Sr2Ta2O7 (Cmcm) was studied in MN15-L, where its computed band gap equals 3.74 eV. In the lab, it shows a band gap of 4.6 eV. Within BEEF-vdW, BaPtSb2 (P2/m) is found to have a computed band gap of 0.00 eV. LaAgMgGa4 (P4/mmm) was studied in HSE12s, where its computed band gap equals 0.00 eV. AgCuIn2Se3S (P1) was studied in rev-vdW-DF2, where its computed band gap equals 0.00 eV.